Relaxed structures from a DFT study of S on O's site in Ga2O3 (C2/m)

They can include metastable forms and reference structures, such as a clean host or a free molecule. Learned potentials proposed many of the starting structures, and made any amorphous part.

A periodic cell (Ga32O47S, charge +4), relaxed in r2SCAN with forces of up to 0.13 eV/Å left:
80
Lattice="7.5168 1.5199 -5.6385 -6.1282 7.5993 -0.0024 4.7396 7.5993 5.6432" pbc="T T T"
O 3.441 6.019 -5.331
Ga 5.357 6.093 -4.612
Ga 5.443 3.064 -4.538
O 7.311 3.054 -4.26
O 1.149 7.613 -4.168
Ga 2.147 6.09 -3.98
Ga 2.16 9.127 -3.961
O 4.957 1.518 -3.473
O 4.964 4.595 -3.457
O 4.812 7.605 -3.495
O 2.661 3.049 -2.229
O 2.648 6.127 -2.198
O 9.025 7.488 -2.181
O 2.683 9.273 -2.153
O 2.719 12.099 -2.192
Ga 4.18 10.792 -2.006
Ga 5.4 4.626 -1.696
Ga -0.682 6.103 -1.655
Ga 5.156 7.524 -1.741
Ga -0.74 9.123 -1.713
O 0.368 4.63 -1.394
O 6.415 6.18 -1.441
O 0.215 10.673 -1.433
O 0.283 7.641 -1.333
O 6.14 10.805 -1.302
Ga 2.264 1.527 -1.059
Ga 2.241 4.591 -1.058
Ga 2.148 7.591 -1.026
Ga 8.711 9.099 -1.045
Ga 8.274 6.045 -0.939
S 6.396 9.373 -0.878
Ga 1.911 10.614 -0.747
O 4.114 4.609 -0.366
O -2.034 6.066 -0.372
O -2.018 9.085 -0.385
O -1.878 3.073 -0.328
O 4.002 7.647 -0.313
O 10.43 9.117 -0.317
O 4.086 13.595 -0.284
O 3.835 10.619 -0.213
O 2.05 3.081 0.292
O -4.128 7.563 0.269
O 8.27 7.594 0.324
O 2.04 6.109 0.372
O 1.857 9.056 0.429
O 8.35 10.708 0.358
O 1.908 12.199 0.393
O 6.072 9.213 0.776
Ga -2.202 10.646 0.933
Ga 3.939 6.115 1.007
Ga -2.221 7.553 0.954
Ga 3.699 9.13 1.099
Ga 3.959 12.14 1.104
Ga 4.019 15.17 1.117
O 5.84 6.138 1.321
O 5.901 12.161 1.314
O -0.351 10.612 1.394
O -0.267 4.576 1.462
Ga 0.752 3.067 1.632
Ga 6.968 7.544 1.628
Ga 0.761 6.065 1.702
O -0.389 7.513 1.688
Ga 7.043 10.779 1.66
Ga 0.571 12.165 1.714
Ga 0.552 9.08 1.777
O -2.683 9.107 2.005
O 3.606 4.542 2.128
O 3.66 7.631 2.228
O 3.606 10.638 2.244
O 3.561 13.661 2.224
O 1.133 15.187 3.396
O 1.295 9.119 3.456
O 1.087 12.09 3.457
Ga -2.648 12.625 3.823
Ga 4.239 7.688 3.989
Ga 4.15 10.707 3.99
O 5.174 9.209 4.128
O -1.163 13.63 4.235
Ga 1.06 10.617 4.644
Ga 0.758 13.63 4.593

A periodic cell (Ga32O47S, charge +5, atomic moments summing to 0.8 μB), relaxed in r2SCAN with forces of up to 0.15 eV/Å left:
80
Lattice="7.5168 1.5199 -5.6385 -6.1282 7.5993 -0.0024 4.7396 7.5993 5.6432" pbc="T T T"
Ga 1.591 9.305 -5.358
O 3.508 6.096 -5.287
Ga 5.427 5.926 -4.791
Ga 5.254 3.058 -4.494
O 7.187 3.023 -4.19
Ga 8.255 4.5 -3.925
Ga 2.357 5.903 -3.864
O 1.924 7.9 -3.827
O 4.956 1.504 -3.4
O 4.848 4.632 -3.438
O 4.382 7.953 -3.196
S 3.007 8.657 -3.019
O 2.524 3.021 -2.249
O 2.56 6.01 -2.07
O 8.799 7.678 -2.125
O 2.595 12.187 -2.149
Ga 5.392 4.592 -1.667
Ga -0.595 9.148 -1.672
Ga 5.394 10.723 -1.698
Ga -0.644 6.058 -1.599
Ga 5.454 13.715 -1.558
Ga 5.428 7.621 -1.475
O 6.414 6.122 -1.427
O 0.352 7.601 -1.381
O 6.357 9.162 -1.438
O 0.347 10.7 -1.441
O 6.45 12.18 -1.352
O 0.259 4.49 -1.318
Ga 2.342 1.512 -1.159
Ga 2.164 4.453 -0.99
Ga 8.353 6.128 -1.042
Ga 8.195 9.158 -1.023
Ga 2.105 7.409 -0.77
Ga 2.122 10.859 -0.833
O 4.002 7.61 -0.355
O -1.949 9.172 -0.402
O 4.035 10.635 -0.414
O 4.096 4.534 -0.319
O 4.107 13.737 -0.255
O -1.976 6.092 -0.23
O 10.457 9.045 -0.163
O -4.041 7.671 0.195
O 1.98 9.152 0.237
O 8.061 7.649 0.33
O 8.172 10.587 0.349
O 2.036 2.989 0.354
O 1.985 5.955 0.444
O 2.032 12.277 0.444
Ga -2.094 7.745 0.884
Ga 3.896 9.168 0.971
Ga 3.901 5.993 1.053
Ga -2.19 10.674 1.078
Ga 3.967 12.219 1.111
Ga 3.663 15.196 1.106
O 5.769 9.108 1.338
O 5.769 6.078 1.41
O -0.286 7.567 1.431
O -0.27 10.622 1.389
O 5.884 12.199 1.372
O -0.327 4.528 1.502
Ga 6.783 10.606 1.619
Ga 6.739 7.596 1.674
Ga 0.723 9.107 1.682
Ga 0.654 12.172 1.711
Ga 0.688 6.036 1.774
O 3.395 7.602 2.028
O -2.576 9.113 2.16
O 3.578 10.646 2.174
O 3.591 4.565 2.3
O 3.665 13.729 2.269
O 1.267 15.167 3.368
O 1.265 9.073 3.451
O 1.193 12.177 3.463
Ga 3.696 7.523 3.75
Ga 4.06 10.555 3.943
O 4.945 8.93 4.278
O -1.158 13.822 4.471
Ga 0.835 10.622 4.563
Ga 0.883 13.694 4.558
O 2.721 10.551 5.257
